Crystal  Space group  Case  Theory  Remark  Result  experimental value
Cd3HgSe4  No. 6  neutral vacant Hg site, 32 atoms/cell  BEEF-vdW  doubtful: the moment doesn't fit the electron count, so bands are partly filled on this k-mesh  net spin moment of the cell 1.248 μB; largest spin moment on one atom 0.141 μB  -
Ir4Rh5Ni  No. 123  (110) facet, 5.7-Å-thick slab  PBEsol  -  surface energy 3.01 J/m2  -
HfZrNb2Sn2  No. 42  -  HSE06  -  computed band gap 0.00 eV  -
TiNb2Mo5  No. 139  Ta substitutional on Ti, 1/4 substitution  PBEsol  -  density of states within about 0.4 eV of the Fermi level 0.711 states/eV per atom  -
PdNiF6  No. 148  (11-20) facet, 9.8-Å-thick slab  r2SCAN  -  electron affinity 7.65 eV  -
SnGe7C2  No. 119  (100) facet, 3.7-Å-thick slab  LDA  doubtful: it includes the strain energy of another functional's geometry  surface energy 0.79 J/m2  -
ZrS2Br2  No. 2  free-standing 2D crystal, 4 layers thick  r2SCAN+D3(BJ)  doubtful: the cell may not be fully relaxed  hole mass (harmonic mean over directions) 2.546 m_e  -
La2MnRh3Sb4  No. 21  Ag substitutional on Rh (5-fold site), 1/9 substitution  r2SCAN  -  density of states within about 0.4 eV of the Fermi level 0.426 states/eV per atom; spin polarisation near the Fermi level -1.11 %; net spin moment of the cell 12.16 μB; largest spin moment on one atom 4.062 μB  -
Fe3As  No. 221  (111) facet, 8.3-Å-thick slab  MACE-MPA-0 (machine-learned potential)  -  surface energy 1.05 J/m2  -
PtAg2  No. 10  (100) facet, 20.8-Å-thick slab  r2SCAN  -  mean distance to the nearest neighbour 2.790 Å; distance between the film's outermost nuclei 19.00 Å; shortest distance between two atoms 2.707 Å  -
Hf2CoN2  I4/mmm  (001) surface, 5.8 Å film  rMS-RPBEl  -  work function 2.82 eV  -
La5Co2Sn  No. 69  Ru substitutional on Co, 1/8 substitution  SG4  -  density of states within about 0.4 eV of the Fermi level 0.999 states/eV per atom  -
α-PbO2-type GeO2  Pbcn  -  PBEsol  -  median energy of the optical transitions 9.993 eV  -
RuSeTe  P213  (001) surface, 9.2 Å film  HISS  -  computed smallest direct gap 1.793 eV  -
Ca2ScPd3As4  No. 115  neutral vacant Pd site (8-fold site), 40 atoms/cell  HSE06  -  density of states within about 0.4 eV of the Fermi level 0.337 states/eV per atom  -
Sc2Si3  No. 43  Ta substitutional on Sc, 1/12 substitution  PBEsol  -  substitution energy 1.04 eV  -
Sc2ZrPd  P4/mmm  (110) surface, 11.6 Å film  SevenNet-0 (machine-learned potential)  -  surface energy 1.03 J/m2  -
SrSm2Al2O7  No. 139  -  MACE-MPA-0 (machine-learned potential)  -  bulk modulus 174 GPa  bulk modulus = 159.8 GPa (polycrystal, sound velocity)
blue gold (AuIn2)  -  Hf substitutional on In, 12.5% Hf doping  optB88-vdW  -  density of states within about 0.4 eV of the Fermi level 0.422 states/eV per atom  -
Al2AsSb  R-3m  (010) surface, 9.5 Å film  BEEF-vdW  -  work function 4.48 eV  -
KScTeS  No. 12  -  r2SCAN  -  volume 28.4 Å³/atom  -
Ga6N3P2As  Pm  neutral N vacancy (site 2 of 3), 24-atom cell  PBEsol  -  density of states within about 0.4 eV of the Fermi level 0.133 states/eV per atom  -
Zr6PdTe2  P31m  neutral Zr vacancy (12-fold site), 27-atom cell  r2SCAN+SOC  -  density of states within about 0.4 eV of the Fermi level 0.722 states/eV per atom  -
Sr2GaAl7  P-4m2  -  optB88-vdW  -  density of states within about 0.4 eV of the Fermi level 0.261 states/eV per atom  -